DFT results

compound	symmetry	functional	remark	highest phonon wavenumber at q = 0 (without LO–TO splitting) [cm^-1]	lab value
ordered In₀.₇₅Ga₀.₂₅Bi	I4̄2m	DFT (PBEsol)	without LO-TO splitting	172	-
NaK₃Se₄O₁₀	Pm	MACE-MPA-0+D3(BJ) (machine-learned potential)	without LO-TO splitting	818	-
HgZn3S2Se2	P3m1	DFT (PBEsol)	without LO-TO splitting	328	-
cubic InN	-	DFT (PBEsol)	without LO-TO splitting	453	InN (F-43m): highest zone-centre phonon 457 cm⁻¹ (film, Raman scattering)